Calculated properties

CaTe5Ti2 [P-1]
functional: r2SCAN
volume: 31.3 Å³/atom

LaN6NbTa2 [I4/mmm]
functional: r2SCAN
volume: 12.5 Å³/atom

Nb2NiO6 [P4_2/mnm]
functional: r2SCAN+U
volume: 11.3 Å³/atom
measured: Nb2NiO6 (Pbcn): volume = 11.09 Å³/atom (diffraction)

VOSe [Pnma]
functional: r2SCAN+rVV10
volume: 14.6 Å³/atom

Cu6NiAl7Te14 [P-4m2]
functional: r2SCAN
volume: 27.2 Å³/atom

CrRhSn2 [Amm2]
functional: r2SCAN
volume: 20.2 Å³/atom

Cu2GeO6Zr [P2/c]
functional: r2SCAN
volume: 10.9 Å³/atom

Ga2PdSe4 [C2/m]
functional: r2SCAN+rVV10
volume: 22.8 Å³/atom

Co3In3P4 [P2_1/m]
functional: r2SCAN+rVV10
volume: 16.4 Å³/atom

Bi2IrTe6V [R-3m]
functional: r2SCAN+rVV10
volume: 28.6 Å³/atom

BeGeTe6W2 [P-1]
functional: r2SCAN+rVV10
volume: 27.2 Å³/atom

C5Re3W2 [P-6m2]
functional: r2SCAN
volume: 10.1 Å³/atom